First-principles data

Within PET-OMat-S (machine-learned potential), LiNbO3 in No. 12 (uniaxially strained by +1.6% along [010]) is found to have an E(ε) − E(0) of 1.431 meV/atom and a longitudinal stress in uniaxial tension (+) or compression (−) of 2.257 GPa.

GeSnS2 in P4mm (at 8 GPa) was studied in rev-vdW-DF2, where its relative change in volume ΔV/V0 equals -16.39 %.

RuCd2Al in No. 6 was studied in MACE-MPA-0 (machine-learned potential), where its bulk elastic modulus equals 56 GPa.

Fe in No. 139 (uniaxially strained by +0.8% along [100]) was studied in r2SCAN, where its atomic volume equals 11.5 A^3/atom. When unstrained Fe (Im-3m) is measured, the volume is 11.77 Å³/atom (300 K, diffraction).